rock-salt lead telluride, neutral Te on the Pb site, 32-atom cell, Te-rich
functional: DFT (LDA)
defect formation energy: 0.76 eV

scandium thallium sulfide (ScTlS$_2$) in No. 194, (11$\bar{2}$0) face, 9.3 Å film
functional: DFT-PBEsol
computed band gap E$_g$: 1.23 eV
expt.: bulk ScTlS2 (P63/mmc): band gap 1.51 eV (optical)